Task: estimate the DFT (PBEsol) result for Mg8Ga2SnPb (I4/mmm).
Answer: DOS within ~0.4 eV of E_F 0.340 states/eV per atom, G_Hill 24.88 GPa, E_Hill 62.48 GPa, highest Γ-point phonon frequency of the simulation cell 247.6 cm⁻¹, mixing enthalpy with respect to P4/mmm Mg₄GaSn and P4/mmm Mg₄GaPb 0.223 meV per atom and Poisson's ratio (Voigt–Reuss–Hill average) 0.256

Q: What does DFT (r2SCAN) give for Pt_Ni in Al₅NiTi (P4/mmm) (1 of 4 replaced)?
A: The ΔE_sub is -0.91 eV.

Q: What does hybrid DFT (HSE06) give for Cr substituting for B in BN (F-43m) (1 in 27)?
A: The calculated largest E_g near the Fermi energy is 2.462 eV, the total spin moment m_s of the cell is 3 μB and the largest local magnetic moment (spin contribution) is 2.667 μB.
In the lab, undoped BN (cubic, F-43m) shows a band gap of 6.1 eV.

Q: What does DFT (r2SCAN) give for the (110) surface plane of InAu₅ (P2/m) (5.7 Å slab) (remark: doubtful: the cells may differ in a second way, such as a distortion that only some of them made, so their differences needn't come from the stated change)?
A: The surface energy is 0.68 J m⁻².

Task: estimate the hybrid DFT (HSE06) result for V_Si (q = 0) (next to 1 Ge, 1 Si and 2 Sn) in Si₂GeSn (Imm2) (supercell size: 32 atoms).
Answer: DOS within ~0.4 eV of E_F 0.120 states/eV per atom

Q: What does DFT (LDA) give for Sn_Ge (q = 0) (next to 3 Si and 1 Sn) in Sn₂Si₄C₃Ge₃ (P1) (24-atom simulation cell, with respect to the elemental phases) (remark: doubtful: it includes the strain energy of another functional's geometry)?
A: The formation energy is 0.74 eV.

Task: estimate the DFT (r2SCAN) result for a two-dimensional structure of ZrSe₂Br₂ (P1̄) (2-layer).
Answer: ionisation energy 6.04 eV

Task: estimate the DFT (PBEsol) result for Ba₄SbTe₂Br (I4/mmm).
Answer: average volume per atom 41.1 Å^3/atom

Task: estimate the hybrid DFT (HSE06) result for the (110) surface of Y2IrNi (Amm2) (8.4 Å film).
Answer: calculated band gap E_g 0.00 eV

Task: estimate the DFT (PBEsol) result for the (110) surface plane of NiPtW (I4mm) (5.8 Å slab).
Answer: DOS within ~0.2 eV of E_F 0.980 states/eV per atom

Q: What does DFT (r2SCAN) give for Al substituting for Ga in SrMgPd2Ga (I-4m2) (1 in 5)?
A: The DOS within ~0.4 eV of E_F is 0.433 states/eV per atom.

Task: estimate the SCAN+rVV10 result for Ge_In in BiIn (P6̄m2) (1 of 18 replaced) (remark: doubtful: it includes the strain energy of another functional's geometry).
Answer: ΔE_sub 0.23 eV

Q: What does PET-OMAD-S (machine-learned potential) give for Cd_Ag (9-fold site) in Al₆Ag₄Ca (P6̄m2) (1 of 12 replaced)?
A: The ΔE_sub is 0.93 eV.

Task: estimate the hybrid DFT (HSE06) result for KCrC₄H₄O₁₀ (C2/m).
Answer: a-axis length 6.773 Å, unit-cell parameter b 7.165 Å and unit cell dimension c 10.08 Å

Task: estimate the PBEsol+DMFT result for Ni_Cr in CrW₄VN₆ (P3m1) (1 of 4 replaced).
Answer: largest screened d-shell local moment in the paramagnetic phase 2.178 μB and highest instantaneous on-site magnetic moment of the d electrons 2.783 μB

Q: What does DFT (r2SCAN) give for the (010) surface of In4GaPSb4 (Cm) (8.9 Å film)?
A: The surface energy is 0.47 J m⁻².

Task: estimate the DFT (PBEsol) result for the (0001) surface plane of Ni₂Se₃ (R3̄c) (5.2 Å slab).
Answer: surface energy 0.60 J m⁻²

Task: estimate the Stillinger-Weber (force field) result for CdZn₈Se₉ (Cm) (intermediate pair).
Answer: binding energy E_b of the defect pair (negative for attraction) -0.025 eV

Task: estimate the PBEsol+SOC result for the (110) surface of Ir4CoAl5 (P4/mmm) (4.2 Å film).
Answer: work function 4.97 eV

Q: What does PET-MAD-S 1.6 (machine-learned potential) give for Zn₂Cd₈S₂Te₅Se₃ (C2)?
A: The polycrystalline transverse sound velocity is 1.729 km/s and the elastic Debye temperature θ_D is 186.4 K.

Task: estimate the rev-vdW-DF2 result for Sn₄Pt₂Ir (R3̄m) (remark: doubtful: it includes the strain energy of another functional's geometry).
Answer: E_form -0.21 eV/atom

Q: What does hybrid DFT (HSE06) give for the (101̄0) surface plane of GaCuLa (P6̄2m) (12.2 Å slab)?
A: The calculated band gap E_g is 0.00 eV.

Task: estimate the hybrid DFT (HSE06) result for the (101̄0) surface plane of Sc₂S₃ (R3̄c) (7.4 Å slab).
Answer: calculated band gap E_g 2.75 eV
Experiment gives bulk Sc2S3 (Fddd) a band gap of 2.8 eV.

Task: estimate the DFT (r2SCAN) result for Rh₂Sr (P6₃/mmc).
Answer: calculated band gap E_g 0.00 eV
As measured, Rh2Sr (Fd-3m) has a band gap of 0 eV (a metal, no gap).

Q: What does r²SCAN+SOC give for the (110) surface plane of Ag₃Au₂Pd₂ (C2/m) (3.7 Å slab)?
A: The work function is 4.65 eV.

Q: What does MS0 give for V_Mo (q = 0) (next to 6 S) in a sheet of Mo₃S₅Te (supercell size: 27 atoms) (remark: doubtful)?
A: The work function is 4.94 eV.

Q: What does DFT (r2SCAN) give for the (101) surface plane of Ga₂Co₄Mn₂C (I4/mmm) (8.4 Å slab)?
A: The total magnetic moment per atom is 1.33 μ_B/atom.

Task: estimate the DFT (r2SCAN) result for Ga_Al (12-fold site) in Al₂Ag₂Co (I4mm) (1 of 10 replaced).
Answer: a-axis length 3.003 Å, unit cell dimension c 16.50 Å, average of the 12 shortest interatomic distances from the doping site 2.853 Å and change in average atomic volume 0.323 %

Q: What does PET-OMat-S (machine-learned potential) give for Pd₂ZrSc₃ (P4/mmm)?
A: The C44 is 47.00 GPa, the Poisson's ratio (Voigt–Reuss–Hill average) is 0.322, the polycrystalline longitudinal sound velocity is 4.691 km/s, the polycrystalline transverse sound velocity is 2.404 km/s and the elastic Debye temperature θ_D is 295.4 K.

Q: What does DFT (PBEsol) give for the (112̄0) surface plane of MoTaN₂ (P3̄m1) (8.6 Å slab)?
A: The calculated band gap E_g is 0.00 eV.

Task: estimate the rev-vdW-DF2 result for the (010) surface plane of MoTi₄ (P2₁/m) (6.5 Å slab).
Answer: work function 4.32 eV

Task: estimate the DFT (PBEsol) result for the (112̄0) surface plane of InSbO₃ (R3m) (8.9 Å slab).
Answer: surface energy 0.87 J m⁻²